First-principles data

Formula  Space group  Case  Method  Remark  Result  measured
trigonal InGaP2  P3m1  -  DFT-PBEsol  -  calculated lowest direct bandgap 0.522 eV  Ga0.5In0.5P (alloy, F-43m): band gap 1.85 eV (direct)
wurtzite ZnTe  P63mc  started as wurtzite  AM05  -  formation enthalpy -0.28 eV per atom  ZnTe (F-43m): formation enthalpy -0.65 eV/atom (298 K)
YSc2GaN4  P2/m  -  DFT-PBE  -  directionally averaged hole effective mass (harmonic mean) 0.351 m0  -
WC-type NbN  P-6m2  -  DFT-PBEsol  -  near-Fermi-level density of states (DOS, window half-width ≈ 0.2 eV) 0.118 states/eV per atom; G_VRH 228.3 GPa; isotropic Young's modulus in the Voigt–Reuss–Hill (VRH) scheme 559.2 GPa; elastic constant C11 604.0 GPa; elastic constant C12 222.6 GPa; elastic constant C13 148.4 GPa  NbN (phase not stated): shear modulus 156 GPa (isotropic average); NbN (ε, hexagonal, P63/mmc): Young's modulus 480 GPa
GeBi2Te4  -  2D sheet, +2% uniaxial strain along a shortest lattice vector, other dimensions held  PBE0@PBE  -  calculated band-gap energy 1.21 eV  -
monoclinic PtCoGeSi  P21/m  -  AM05  doubtful: it includes the strain energy of another functional's geometry  formation enthalpy -0.60 eV per atom  -
hexagonal SrZrZn6Ge3  P-6  -  DFT-PBEsol  -  near-Fermi-level density of states (DOS, window half-width ≈ 0.4 eV) 0.258 states/eV per atom  -
rhombohedral In2SeS  R3m  -  PBE+D3(BJ)  -  a-axis lattice constant 3.960 angstrom; cell length c 24.53 angstrom; mass density 5.095 g/cc; average distance from each atom to its closest neighbor 2.598 angstrom; d_min(In–first shell) 2.555 angstrom; distance from indium to the furthest atom in its first coordination sphere 2.794 angstrom  -
rhombohedral SnCdSe2  R3m  -  DFT-PBEsol  -  V/N 32.2 Å³/atom  -
cubic BN  F-43m  -  DFT-PBE  -  a-axis lattice constant 3.624 angstrom; mass density 3.464 g/cc; average distance from each atom to its closest neighbor 1.569 angstrom  a = 3.615 Å (zinc blende, high-pressure form), density 3.45 g/cm³ (zincblende, experimental, not X-ray)
Ge2SeTe  -  2D sheet  r²SCAN+rVV10  doubtful  effective mass of electrons 0.59 m0  -
cubic perovskite MgTiO3  -  -  WC  doubtful  directionally averaged hole effective mass (harmonic mean) 1.387 m0  -
tetragonal Ni5Hg4Ga  P4/m  -  PET-OMat-S (machine-learned potential)  -  V/N 15.1 Å³/atom  -
Si5GeN8  Cc  -  GFN1-xTB (tight binding)  -  effective mass of electrons 1.13 m0  -
HgGeSb2  R3m  -  PBEsol+D3(BJ)  -  near-Fermi-level density of states (DOS, window half-width ≈ 0.2 eV) 0.327 states/eV per atom  -
TiIn  Pm-3m  -  DFT-r2SCAN  -  Fermi velocity averaged over the Fermi surface 2.768 10⁵ m/s; spin polarization P close to the Fermi level 4.16 %  -
TiMoCN  P3m1  +0.5% uniaxial strain along [0001]  DFT (LDA)  -  calculated band-gap energy 0.00 eV  -
monoclinic ZrTi3Si3Ge  Pm  -  MACE-MPA-0 (machine-learned potential)  without LO-TO splitting  top zone-centre optical mode 390 cm^-1  -
orthorhombic GaAl2AsSb2  Imm2  -  DFT-PBEsol  -  lowest zone-center optical phonon frequency (negative if imaginary) 60.96 cm^-1  -
cubic Si4Ge3C  P-43m  -1.5% uniaxial strain along [111]  MS2  -  total DOS at the Fermi energy 0.029 states/eV per atom  -
rhombohedral Y3VAu5  R-3  -  DFT-PBE  -  a-axis lattice constant 8.558 angstrom; cell length c 18.17 angstrom  -
CsCl-type AlRu  -  -  DFT-PBE  without LO-TO splitting  top zone-centre optical mode 309 cm^-1  -
monoclinic Al3B5N8  Cm  +2% uniaxial strain along [100]  DFT-r2SCAN  -  strain energy per atom 4.500 meV atom⁻¹; uniaxial normal stress (compression negative) 9.832 GPa  -
monoclinic In2ScAlN4  Pm  -  HSEsol  -  calculated lowest direct bandgap 2.021 eV  -
tetragonal Hf3TiCN3  P4mm  +2% biaxial strain in the (110) plane, other dimensions held  DFT-PBE  -  calculated band-gap energy 0.00 eV  -
Cu2O  Pn-3m  -  DFT-r2SCAN  -  directionally averaged hole effective mass (harmonic mean) 0.439 m0  hole mass 0.66 m_e (cuprite, cyclotron resonance)
tetragonal BaAl2HfO6  P4/mmm  -  DFT-PBEsol  -  calculated lowest direct bandgap 2.506 eV  -
hexagonal Au2AlBC2  P-6m2  -  MS2  -  near-Fermi-level density of states (DOS, window half-width ≈ 0.2 eV) 0.178 states/eV per atom  -
rhombohedral In6P5As  R3  -  GFN1-xTB (tight binding)  -  elastic constant C44 18.73 GPa  -
monoclinic LiTaO3  C2/c  -3% biaxial strain in the (100) plane, other dimensions held  MACE-MPA-0 (machine-learned potential)  -  strain energy per atom 12.54 meV atom⁻¹; mean in-plane normal stress in the tension-positive convention -5.837 GPa  -
LuRhCo  Imma  +3% biaxial strain in the (001) plane  RPBE  -  near-Fermi-level density of states (DOS, window half-width ≈ 0.2 eV) 1.061 states/eV per atom; spin polarization P close to the Fermi level -31.62 %; largest atomic spin magnetic moment 1.307 μB  -
WMoS2Se2  Pm  +1% biaxial strain in the (001) plane  r²SCAN+D3(BJ)  -  distance from molybdenum to the furthest atom in its first coordination sphere 2.538 angstrom; ε_zz (z normal to the (001) plane) -0.393 %  -